Computed values

Within MACE-MPA-0 (machine-learned potential), Ba₄Zr₃SnO₁₂ (P4/mmm) (+1% isotropic strain within the (001) plane) is found to have an average volume per atom of 15.5 A^3/atom.

InGa₆AlN₈ (P-42m) was studied in PBE, where its calculated electronic band gap equals 1.40 eV.

Mn₃TeO₆ (R3) was studied in PBE, where its magnetic moment equals 0.50 μB per atom.

GeSi₉ (I-4m2) was studied in optB88-vdW, where its conduction-band effective mass equals 0.27 m0.

Hf₂CN (C2) was studied in PBE, where its average volume per atom equals 12.2 A^3/atom.

Within r2SCAN+rVV10, WMo₃S₄Se₄ (P3m1) (+2% biaxial strain parallel to (0001), zero out-of-plane strain) is found to have a calculated min. direct gap of 0.776 eV.

Within PBEsol, Li5PS4Cl2 (Amm2) (-1% biaxial strain in the (001) plane) is found to have an average volume per atom of 17.8 A^3/atom.

Within r²SCAN, ScGaN₂O₈ (P-4) (remark: doubtful) is found to have an orientationally averaged effective hole mass (harmonic average) of 5.894 m0.

Ge3Si13 (Cm) (+2% uniaxial strain along [100]) was studied in PBE0@PBE, where its calculated electronic band gap equals 1.60 eV.

NbCuCo₂ (P4/mmm) was studied in PBEsol, where its density of electronic states g(E) within roughly 0.2 eV on either side of the Fermi level equals 0.201 states/eV per atom and its average Fermi velocity equals 4.069 10⁵ m/s.

Within PET-OMAD-S (machine-learned potential), A15 Nb₃Sn is found to have an E_form of -0.22 eV per atom. Measurements on NbSn0.3333 (alloy, Pm-3n) find a formation enthalpy of -21.59 kJ/mol, or -0.1678 eV/atom (298 K, Knudsen effusion mass spectrometry at high temperature).

Within GFN1-xTB (tight binding), InGa₂N₃ (P6₃mc) (uniaxially strained by +3% along [11-20]) is found to have a strain energy per atom of 4.501 meV per atom and a σ_uniaxial (tensile > 0) of 3.366 GPa.

Within PBE, LiZnPS₄ (I-4) (at 0.5 GPa) is found to have a minimum optical phonon frequency ω_min at the Γ point (imaginary modes negative) of 81.99 1/cm, a mean high-frequency relative permittivity of 4.852, an orientationally averaged refractive index in the long-wavelength limit of 2.203 and a birefringence (ne − no) of 0.031.

cubic Mg₂Ge (at 0.5 GPa) was studied in r²SCAN, where its orientationally averaged effective hole mass (harmonic average) equals 0.204 m0 and its melting temperature Tm equals 1467 K. As measured, Mg2Ge (CaF2 type, Fm-3m) at ambient pressure has a melting point of 1115 °C (congruent, thermal analysis). As measured, Mg2Ge (Fm-3m) at ambient pressure has a hole mass of 0.31 m_e.

Within AM05, AgPd (P3m1) (+1.2% isotropic strain within the (11-20) plane) is found to have an average volume per atom of 15.7 A^3/atom.

Na3AsSe3 (P213) (+2.4% biaxial strain in the (001) plane, other dimensions held) was studied in PBEsol, where its nearest-neighbor distance averaged over all atoms equals 2.666 Å, its smallest first-neighbour distance of selenium equals 2.418 Å and its d_max from Se to its first coordination shell equals 2.421 Å.